Calculated properties

Q: What does PET-MAD-S 1.6 (machine-learned potential) give for SnSi4C5 in I-4m2?
A: The average volume per atom is 11.4 Å³ per atom.

Q: What does PET-MAD-S 1.6 (machine-learned potential) give for La2CdSnO6 in P2_1/c?
A: The average volume per atom is 14.2 Å³ per atom.

Q: What does SevenNet-0 (machine-learned potential) give for ZrSi3O8 in P-4m2?
A: The average volume per atom is 20.4 Å³ per atom.

Q: What does DFT (r2SCAN) give for PbSnSe2 in R-3m?
A: The average volume per atom is 28.2 Å³ per atom.

Q: What does DFT (r2SCAN) give for SnGeSi2O8 in Imm2?
A: The average volume per atom is 9.3 Å³ per atom.

Task: estimate the SevenNet-l3i5+D3(BJ) (machine-learned potential) result for BaSrTi2O6 (BST 50/50) in Fm-3m.
Answer: average volume per atom 12.5 Å³ per atom

Q: What does DFT (PBEsol) give for RhAl2 in P4/mmm?
A: The average volume per atom is 16.6 Å³ per atom.

Q: What does PET-OMAD-S (machine-learned potential) give for SiO2 (silicon(IV) oxide) in C2 ((001) plane strained biaxially by +1%)?
A: The average volume per atom is 17.5 Å³ per atom.
In experiments on unstrained SiO2 (P3221), the volume is 12.58 Å³/atom (298 K, diffraction).

Task: estimate the DFT (PBEsol) result for ordered Ni2Ge0.75Si0.25 in Pmm2 (under uniaxial strain of -1.5% in the [010] direction).
Answer: average volume per atom 11.1 Å³ per atom

Q: What does SCAN give for Mg4SnSiO8 in F-43m?
A: The average volume per atom is 10.3 Å³ per atom.

Task: estimate the DFT (PBEsol) result for GeSiCSn in R3m.
Answer: average volume per atom 18.4 Å³ per atom

Q: What does DFT (PBEsol) give for NiAl2 in C2/m ((001) plane strained biaxially by -0.75%)?
A: The average volume per atom is 13.1 Å³ per atom.